First-principles data

cubic RhAl3 (space group Pm-3m), -2% uniaxial deformation along [111] / PBEsol / volume per atom 14.2 Å³ per atom
trigonal AlGa2N3 (space group P-3m1), using the AlSc2N3 cell parameters / r²SCAN / C33 419.6 GPa / C44 76.79 GPa / polycrystalline Poisson's ratio ν (Hill average) 0.228 / isotropic aggregate VP 6.614 km s⁻¹ / polycrystalline shear wave velocity 3.926 km s⁻¹ / Debye temperature derived from elastic moduli 593.3 K
trigonal Al2Cu (space group P-3m1) / EAM (force field) / lowest zone-center optical phonon frequency (negative if imaginary) 138.8 cm⁻¹
rhombohedral Li7Au2N3 (space group R-3m) / LDA / E_form -0.44 eV/atom
tetragonal CdZn4Te5 (space group I-4m2) / PBE / volume per atom 31.5 Å³ per atom
cubic potassium hexabromoselenate(IV) (K2SeBr6) (space group Fm-3m), +1% uniaxial deformation along [111] / GLLB-SC (remark: doubtful) / electron effective mass m* 0.41 m0
TaSbO5 (space group Cmcm), at 4.5 GPa / PET-MAD-S 1.6 (machine-learned potential) / volume per atom 17.1 Å³ per atom
rhombohedral Si5Sn (space group R32) / PBE / E_form 0.53 eV/atom
hexagonal Mn6SnBi (space group P-6m2), -3% (11-20) biaxial strain / PBE / net spin moment 1.23 μB per atom
MoReTe4 (space group P-6m2), at 4 GPa / optB88-vdW / mean density of states in a window of roughly ±0.2 eV centred on EF 0.640 states/eV per atom
hexagonal PbGe2C (space group P-6m2) / r²SCAN / volume per atom 21.1 Å³ per atom
trigonal Cd3SSeTe (space group P3m1), -1.5% (0001) biaxial strain / PET-OMat-S (machine-learned potential) / lowest zone-center optical phonon frequency (negative if imaginary) 27.70 cm⁻¹
trigonal ZrSnSe4 (space group P-3m1) / PBE+D3(BJ) / volume per atom 25.0 Å³ per atom
lonsdaleite elemental silicon, +2.4% uniaxial deformation along [1-100] / PBEsol (remark: without LO-TO splitting) / maximum zone-center phonon frequency (no LO-TO splitting) 499 cm⁻¹ [expt.: unstrained Si (4-layer polytype, P63/mmc): highest zone-centre phonon = 516 cm⁻¹ (powder, Raman at room temperature)]
NbZrSi2O8 (space group I-4m2) / WC / computed energy gap 0.00 eV
trigonal NbWSe3Te (space group P3m1), +1.5% (0001) biaxial strain / PBE+D3(BJ) / out-of-plane strain ε⊥ for the (0001) orientation -0.612 %
monoclinic Hf3SiO8 (space group P2/m) / PBE / average Hf-site bond length (6 nearest neighbors) 2.090 Å
monoclinic TiPt2PdSi4 (space group Pm) / r²SCAN / volume per atom 15.2 Å³ per atom
AgP2BiS6, nanosheet / PET-OMAD-S (machine-learned potential) (remark: without LO-TO splitting) / maximum zone-center phonon frequency (no LO-TO splitting) 557 cm⁻¹
monoclinic Ta3NbCN3 (space group Cm) / PBE / mean density of states in a window of roughly ±0.2 eV centred on EF 0.326 states/eV per atom
hexagonal PbCdSSe (space group P63mc) / PET-OMat-S (machine-learned potential) / volume per atom 29.8 Å³ per atom
SrBiSe2F, nanosheet, using the SrBiS2F cell parameters / LDA / conduction band minimum below the vacuum level 4.50 eV
tetragonal MgCu2Se2 (space group P-4m2), -0.5% uniaxial deformation along [100] / PBE / volume per atom 20.2 Å³ per atom
hexagonal Na2V3S6Te (space group P-62m), +2.25% shear, axes [0001] and [1-100] / PET-OMat-S (machine-learned potential) / E_strain 0.209 meV per atom / shearing stress (τ) 0.159 GPa